First-principles data

As measured, GeSe (Pnma) has a density of 5.6 g/cm³. Within r²SCAN+D4, rhombohedral GeSe (space group R3m) is found to have a density of 5.42 g/cm³ and an energy above competing phases of 46 meV/atom.
Within r²SCAN+rVV10, the (11-22) surface of InTe (space group P63/mmc) is found to have a work function of 4.56 eV.
HfB (hafnium monoboride) (space group R-3m) was studied in r²SCAN, where its bulk modulus equals 179 GPa.
The (10-11) surface of Y2InZrN2 (space group P63/mmc) was studied in GGA-PBEsol, where its surface energy equals 1.39 J/m².
Experimentally, MnSeO4 (Pnma) has a volume of 13.39 Å³/atom (diffraction). MnSeO<sub>4</sub> (manganese(II) selenate) (space group Cmcm) was studied in HSE, where its volume equals 13.4 Å³ per atom.
CrSiS3 (space group R-3) was studied in r²SCAN+rVV10, where its volume equals 18.9 Å³ per atom.
The (01-15) facet of NaVO<sub>3</sub> (sodium vanadium trioxide) (space group R3c) was studied in r²SCAN, where its surface energy equals 0.59 J/m².
CsCuHfTe3 (space group P21/m) was studied in HSE, where its calculated band gap equals 0.62 eV.
Within r²SCAN, the (111) surface of PbMg2O4 (space group Pbam) is found to have a surface energy of 1.17 J/m².
Sc<sub>3</sub>IrSe<sub>3</sub> (space group Pm-3m) was studied in r²SCAN, where its shear modulus equals 47 GPa and its Young's modulus equals 120 GPa.
Within r²SCAN+rVV10, Sc<sub>4</sub>SnSb<sub>3</sub> (space group Pm-3m) is found to have a formation energy of -0.96 eV per atom.
Within r²SCAN+rVV10, Tl<sub>3</sub>TaTe<sub>4</sub> (space group I-43m) is found to have a bulk modulus of 22 GPa.